First-principles data

| crystal | space group | case | experimental value | theory | remark | result |
|---|---|---|---|---|---|---|
| tongbaite (Cr3C2) | - | - | volume 8.98 Å³/atom (diffraction) | rev-vdW-DF2 | - | volume 8.7 Å³/atom |
| zircon (ZrSiO4) | - | - | C33 489.3 GPa (zircon, single crystal, 298 K, nonmetamict), C44 113.6 GPa (ultrasonic pulse superposition and phase comparison), C66 48.2 GPa (zircon) | revPBE | - | elastic constant C33 426 GPa; elastic constant C44 96.0 GPa; elastic constant C66 47.0 GPa |
| EuLi2GeS4 | I-42m | - | a = 6.545, c = 7.696 Å | BEEF-vdW | - | lattice constant a 6.549 Å; lattice constant c 7.931 Å |
| A15 AuZr3 | - | - | - | vdW-DF2 | - | energy of formation -0.30 eV/atom |
| W2BiEuO9 | Pnma | - | - | PBE+U | - | spin moment of Eu 5.99 μB |
| B20 MnSi | - | - | formation enthalpy -14.48 kcal/mol (298 K) | revPBE+D3 | - | energy of formation -0.67 eV/atom |
| livingstonite HgSb4S8 | - | - | volume 24.64 Å³/atom (diffraction) | HSE | - | volume 26.3 Å³/atom |
| klockmannite CuSe | P63/mmc | - | volume 19.31 Å³/atom (diffraction) | r2SCAN+D3 | - | volume 19.5 Å³/atom |
| C54-TiSi2 | - | - | bulk modulus 148.9 GPa (single crystal, Hill average of Nakamura's measured elastic constants) | GGA-PBE | - | bulk modulus 142 GPa |
| α-MoO3 | - | - | band gap 2.9 eV (crystalline) | PBE0 | it relaxed far from the starting structure | theoretical band gap 4.27 eV |
| vacancy-ordered double perovskite Cs2TeBr6 | Fm-3m | on the r2SCAN+rVV10 structure | optical gap 2.68 eV (powder, UV-visible absorption) | CAM-B3LYP | - | theoretical band gap 4.88 eV |
| rhombohedral Bi2Te3 | - | geometry from r2SCAN plus rVV10 nonlocal correlation | smallest direct gap 0.18 eV | CAM-B3LYP | - | theoretical least direct gap 2.87 eV |
| FeAl | Pm-3m | - | a = 2.89 Å (simple cubic) | GGA-PBEsol | - | lattice constant a 2.845 Å |
| orthorhombic ZnSb | - | - | shear modulus 32.2 GPa (at 300 K, from ultrasonic elastic constants), Young's modulus 80.6 GPa (single crystal, 300 K, Hill average of ultrasonic elastic constants), Poisson's ratio 0.253 (single crystal, 300 K, Hill average of ultrasonic elastic constants) | r²SCAN | - | isotropic shear modulus 35.2 GPa; isotropic Young's modulus 87.0 GPa; isotropic Poisson's ratio 0.238; elastic constant C11 99.4 GPa; elastic constant C12 32.7 GPa; elastic constant C13 32.6 GPa |
| FeB-type MnB | - | - | formation enthalpy -75.3 kJ/mol (298 K) | revPBE | - | energy of formation -0.49 eV/atom |
| half-Heusler CoHfSb | - | - | - | r2SCAN0 | - | volume 17.9 Å³/atom |
| cementite (Fe3C) | Pnma | - | a = 5.084, b = 6.739, c = 4.514 Å (80 K, diffraction, on the paper's own axes) | r²SCAN | - | lattice constant a 5.173 Å; lattice constant b 6.515 Å; lattice constant c 4.560 Å |
| monoclinic Li2CO3 | - | - | optical gap 7.5 eV (roughly, between 7.1 and 7.6 eV by the onset's assumed shape, at 295 K, by reflection electron energy loss spectroscopy) | HSE | - | theoretical band gap 7.28 eV |
| PdK2Se10 | Pbam | - | - | AM05 | - | volume 30.4 Å³/atom |
| TiBa2Ge2O8 | Cmm2 | - | - | PBE+D3 | - | electronic permittivity 3.50 |
| Au2Sc | I4/mmm | - | formation enthalpy -250.2 kJ/mol (high-temperature direct synthesis calorimetry) | PET-MAD (a learned potential that was trained on r2SCAN), at its own relaxed structure and not DFT's | - | energy of formation -0.86 eV/atom |
| ZnMn2As2 | P-3m1 | - | - | PBE0 | - | theoretical band gap 1.80 eV |
| CaO | - | - | zone-centre LO phonon 585 cm⁻¹ | B3LYP | - | highest phonon at Γ with LO-TO splitting 563 cm⁻¹; LO phonon at Γ 563 cm⁻¹ |
| RbCuZrS3 | Cmcm | - | - | revTPSS | - | volume 22.6 Å³/atom |
| CaMg2 | P63/mmc | - | volume 28.74 Å³/atom (293 K, diffraction) | rVV10 | - | volume 27.6 Å³/atom |
| CsCl-type AlRu | - | - | bulk modulus 208 GPa (polycrystal, experimental column of Table 8) | revPBE | - | bulk modulus 198 GPa |
| Zn2Ca | Imma | - | a = 4.591, b = 7.337, c = 7.667 Å (on the paper's own axes) | revPBE | - | lattice constant a 4.636 Å; lattice constant b 7.455 Å; lattice constant c 7.681 Å |
| rock-salt KBr | Fm-3m | on the r2SCAN+rVV10 structure | refractive index 1.537 (at 2700 nm) | HSE | on the structure from r²SCAN+rVV10, of the electrons alone, at long wavelengths | refractive index 1.57; birefringence 0.000 |
| triclinic Mo2Ag2O7 | - | - | - | HSEsol | of the electrons alone, at long wavelengths | refractive index 2.16; birefringence 0.166 |
| CrOCl | Pmmn | - | - | r²SCAN | - | spin moment of Cr 2.45 μB |
| kyawthuite (BiSbO4) | - | - | - | HSE | - | energy of formation -1.34 eV/atom |
| Heusler SnTiPd2 | - | - | a = 6.335 Å (cubic MnCu2Al-type full Heusler, 300 K, powder XRD) | optB88-vdW | - | lattice constant a 6.459 Å |